Simulation summary

## Li7Sn2 [Cmmm], +1.5% strain applied along the [010] axis
PBEsol results
mean atomic volume: 17 Å^3/atom
measured: unstrained Li7Sn2 (Cmmm): volume = 17.84 Å³/atom (diffraction)

## ScNbO4 (scandium niobate) [Cmmm], +1.5% strain applied along the [100] axis
PBE results
mean atomic volume: 12 Å^3/atom

## ThNi2P2 [P4/nmm], biaxial ε_∥ = +2.25%, (100) plane
PBEsol results
mean atomic volume: 15 Å^3/atom

## perovskite Ti3AlN, P = 3 GPa
LDA results
mean atomic volume: 13 Å^3/atom

## GeBiSbSe4 [I-4m2], P = 6 GPa
r2SCAN results
mean atomic volume: 25 Å^3/atom

## Ca2ZnN2 [I4/mmm], -1.2% strain applied along the [110] axis
optB88-vdW results
mean atomic volume: 16 Å^3/atom
measured: unstrained Ca2ZnN2 (I4/mmm): volume = 16.26 Å³/atom (diffraction)

## HfZrTiN3 [P3m1], biaxial ε_∥ = -3%, (0001) plane
PET-OMAD-S (machine-learned potential) results
mean atomic volume: 10 Å^3/atom

## GaAl3N4 [Cm], biaxial ε_∥ = -1.5%, (001) plane
MACE-MPA-0+D3(BJ) (machine-learned potential) results
mean atomic volume: 10 Å^3/atom

## In2AsBi [P-4m2]
PBEsol results
mean atomic volume: 26 Å^3/atom

## CuNi3Zn4 [I4/mmm]
PBEsol results
mean atomic volume: 12 Å^3/atom

## C54 titanium disilicide, -2.4% strain applied along the [010] axis
PET-MAD-S 1.6 (machine-learned potential) results
mean atomic volume: 14 Å^3/atom
measured: unstrained TiSi2 (Fddd): volume = 14.14 Å³/atom (diffraction)

## CuPt-type InGaP2
PBE+D3(BJ) results
mean atomic volume: 23 Å^3/atom

## AuFeV2O7 [C2]
PET-OMat-S (machine-learned potential) results
mean atomic volume: 14 Å^3/atom

## Cd6S2SeTe3 [Cm]
Stillinger-Weber (force field) results
mean atomic volume: 30 Å^3/atom

## TaSiC2 [P63mc]
r2SCAN results
mean atomic volume: 12 Å^3/atom

## SnC (tin carbide) [P-6m2]
rev-vdW-DF2 results
mean atomic volume: 15 Å^3/atom

## trigonal tellurium, +1% strain applied along the [1-100] axis
LDA results
mean atomic volume: 31 Å^3/atom
measured: unstrained Te (P3221): volume = 33.77 Å³/atom (diffraction)

## ZrTiO4 (zirconium titanate) [Cmmm], -1.5% strain applied along the [001] axis
rigid-ion Morse (force field) results
mean atomic volume: 12 Å^3/atom

## Ru4HfTaSi4 [P4/mmm]
WC results
mean atomic volume: 15 Å^3/atom

## RuNiSnSi [Pmn2_1], biaxial ε_∥ = +0.8%, (100) plane
PBE results
mean atomic volume: 16 Å^3/atom

## ScAlN2 [P3m1], at 20 GPa
PET-MAD-S 1.6+D3(BJ) (machine-learned potential) results
mean atomic volume: 11 Å^3/atom

## ScInN2 [R-3m]
PET-OMAD-S+D3(BJ) (machine-learned potential) results
mean atomic volume: 12 Å^3/atom

## HfSe2 (hafnium diselenide) [P2_1/c], biaxial ε_∥ = +1%, (100) plane
PET-OMAD-S (machine-learned potential) results
mean atomic volume: 22 Å^3/atom

## La4N2Te3 [Pnnm]
PBE results
mean atomic volume: 30 Å^3/atom

## MgZn2O3 [Cm]
LDA results
mean atomic volume: 11 Å^3/atom

## MnFePtAl [F-43m]
PBEsol results
mean atomic volume: 13 Å^3/atom

## Sn2Si3Ge5 [Cm], +2.4% biaxial strain in the (100) plane
PBEsol results
mean atomic volume: 25 Å^3/atom

## Mo2SSeTe2 [P3m1]
LDA results
mean atomic volume: 21 Å^3/atom

## Ta2Se3Te [P3m1]
PBE+D3(BJ) results
mean atomic volume: 22 Å^3/atom

## InBP2 [R3]
PBE+D3(BJ) results
mean atomic volume: 20 Å^3/atom

## InSn [Cmme], P = 1 GPa
r2SCAN results
mean atomic volume: 26 Å^3/atom

## Al4P2AsSb [Pmm2], +1% uniaxial strain along [100]
GFN1-xTB (tight binding) results
mean atomic volume: 22 Å^3/atom